First-principles data

[PBE+D3(BJ)] Re₂S₃Se (space group Pm, No. 6): volume = 17.9 Å3/atom
[LDA+U] Cu2ZnSnO4 (space group P-3m1): maximum spin magnetic moment on a single atom = 0.000 Bohr magnetons
[PET-MAD-S 1.6 (machine-learned potential)] MgHfZr2 (space group Pmm2): bulk modulus = 70 GPa
[DFT-r2SCAN] Zn2STe (space group P63mc): volume = 23.7 Å3/atom
[DFT (LDA)] Hf2CN (space group R-3m), +2% uniaxial strain along [0001]: volume = 11.7 Å3/atom
[PET-OMAD-S (machine-learned potential)] VNbC₂ (space group Imma, No. 74): polycrystalline transverse sound velocity = 4.706 km s⁻¹, Debye temperature ΘD from the average sound velocity = 724.7 K
[DFT (LDA)] Ba₂LaFe₃O₉ (space group P3̄m1, No. 164), under 10 GPa: magnetic moment = 0.60 μB/atom
[EAM (force field)] PdFe (space group P4/mmm, No. 123): volume = 13.1 Å3/atom
[DFT-PBE] Al₂Ag₃In₃ (space group P6̄m2, No. 187): volume = 21.3 Å3/atom
[DFT-r2SCAN] BePbF₄ (space group Pnma, No. 62), under 2 GPa (remark: doubtful): harmonic average of the effective mass of holes over crystal directions = 4.211 m_e
[DFT-PBE] B₂AlP₃ (space group P3m1, No. 156): theoretical energy band gap = 0.00 eV
[DFT-PBEsol] SrSnO₂ (space group P2₁/m, No. 11), [001]–[010] shear strain: +0.75%: average nearest-neighbor distance = 2.148 Å, shortest Sn nearest-neighbour distance = 2.039 Å, largest Sn–ligand distance in the first coordination shell = 2.263 Å
[DFT (LDA)] Sc₃W₃Bi₂ (space group Amm2, No. 38), under 2 GPa: volume = 19.5 Å3/atom
[DFT (LDA)] MoWS₆ (space group P4mm, No. 99): DOS near EF (about ±0.2 eV) = 0.275 states/eV per atom
[MACE-MPA-0 (machine-learned potential)] Ni₃Cu₃Sn₂ (space group Amm2, No. 38), (001)-plane biaxial strain: +3.6%: volume = 14.1 Å3/atom
[DFT (LDA)] Bi4Se3Te3 (space group Cm): E_f = -0.18 eV atom⁻¹
[PBEsol+D3(BJ)] LiLaSn₂O₆ (space group Fm3̄m, No. 225) (remark: doubtful: it includes the strain energy of another functional's geometry): E_f = -2.11 eV atom⁻¹
[PET-OMat-S (machine-learned potential)] TiRh₃ (space group Pm3̄m, No. 221): E_f = -0.63 eV atom⁻¹
[r2SCAN+D3(BJ)] orthorhombic silicon diselenide (space group Ibam, No. 72): a-axis length = 5.953 Å, unit-cell parameter b = 9.655 Å, c-axis lattice parameter = 5.840 Å, ρ = 3.681 g cm⁻³, average nearest-neighbor distance = 2.281 Å, shortest Si nearest-neighbour distance = 2.281 Å [lab value: a = 5.76, b = 6.03, c = 9.76 Å (diffraction, on the paper's own axes), density = 3.65 g/cm³]
[DFT-PBE] Ba₂LaNbO₆ (space group Fm3̄m, No. 225): bulk modulus = 123 GPa
[PBE+D3(BJ)] lithium niobite (space group P3m1, No. 156): DOS near EF (about ±0.4 eV) = 0.266 states/eV per atom
[DFT-PBEsol] MgZn3O4 (space group P3m1), -1% uniaxial strain along [0001] (remark: doubtful): static dielectric constant κ = 8.7
[SevenNet-0 (machine-learned potential)] MgZnIn₄O₈ (space group F4̄3m, No. 216): longitudinal wave speed cL in a polycrystal = 5.684 km s⁻¹, polycrystalline transverse sound velocity = 2.830 km s⁻¹, Debye temperature ΘD from the average sound velocity = 399.3 K
[DFT-PBE] Co₄Ni₄Si₃Ge (space group Pm, No. 6), [010] axis strained uniaxially by -2%: largest Si–ligand distance in the first coordination shell = 2.815 Å, average strain perpendicular to the loading direction = 0.793 %
[PET-MAD-S 1.6 (machine-learned potential)] CuGaSSe (space group P3m1, No. 156), [0001] axis strained uniaxially by +0.75%: volume = 20.7 Å3/atom
[mBJ] Pb₂HfTiO₆ (space group P4/mmm, No. 123) (remark: doubtful): CBM effective mass = 0.99 m_e
[DFT-PBEsol] Sr₂BiNbSe₆ (space group P4/mmm, No. 123): theoretical energy band gap = 0.00 eV
[DFT-PBEsol] SrTi₂B₂O₇ (space group R32, No. 155), [112̄0] axis strained uniaxially by -1.5%: magnetic moment = 0.17 μB/atom
[DFT-PBE] Rb₂BiPb₃ (space group R3̄m, No. 166) (remark: doubtful: it includes the strain energy of another functional's geometry): E_f = -0.21 eV atom⁻¹
[DFT-PBEsol] SrAl₂HfO₆ (space group P4/mmm, No. 123), under 3 GPa: CBM effective mass = 0.56 m_e
[DFT (LDA)] Ga₂AlP₂Sb (space group P3m1, No. 156): volume = 22.6 Å3/atom
[SevenNet-l3i5 (machine-learned potential)] CdSbSnBr (space group Pmmn, No. 59), [010] axis strained uniaxially by +1.5%: elastic strain energy = 0.518 meV per atom, axial stress under uniaxial loading (tensile positive) = 0.369 GPa